Within r²SCAN+rVV10, Sn₂CdS₃ [I4/mmm] is found to have a ΔEf of -0.58 eV/atom.
Within EAM (force field), CoPdNi₅ [Imm2] is found to have a lowest zone-center optical phonon frequency (negative if imaginary) of 72.35 cm⁻¹.
Within MS1, CoAg₃C₆N₆ [P3̄1m] is found to have a direction-averaged hole mass mh (harmonic mean) of 1.180 m_0.
Within LDA, MoP [P63/mmc] (remark: without LO-TO splitting) is found to have a top zone-centre optical mode of 472 cm⁻¹. As measured, MoP (P-6m2) has a highest zone-centre phonon of 409 cm⁻¹ (single crystal, Raman at room temperature).
MgSnPSb [I2₁2₁2₁] was studied in PET-OMat-S (machine-learned potential), where its volume per atom equals 30.2 Å3/atom.
MnRhNiGa [Pmmm] was studied in WC, where its N(E) within ~0.2 eV of EF equals 0.408 states/eV per atom, its mean magnitude of the group velocity on the Fermi surface equals 4.289 10⁵ m/s, its spin polarization near EF equals 4.52 % and its largest atomic spin magnetic moment equals 3.466 Bohr magnetons.
Within HSE06, HgAsP [R3m] (remark: doubtful: it relaxed to a cell whose proportions differ from the given one's by over 8%) is found to have a B0 of 19 GPa.
LaY₂Co₂B₂O₃ [I4/mmm] (+1% (001) biaxial strain) was studied in r2SCAN, where its volume per atom equals 12.7 Å3/atom.
Mg₂ZnGeO₄ [C2/m] was studied in HSE06, where its calculated Eg equals 3.01 eV.
AgAuS [Ima2] was studied in MACE-MPA-0+D3(BJ) (machine-learned potential), where its ΔEf equals 0.00 eV/atom.
Ba₃As₂P [P6̄2m] was studied in PBEsol, where its calculated minimum direct band gap equals 0.383 eV.
NbSn₂S₅Se [P3m1] was studied in rev-vdW-DF2, where its ρ equals 4.762 g/cm3, its mean NN distance equals 2.567 Å, its unit cell dimension a equals 3.600 Å, its c-axis length equals 17.70 Å and its average Nb-site bond length (6 nearest neighbors) equals 2.580 Å.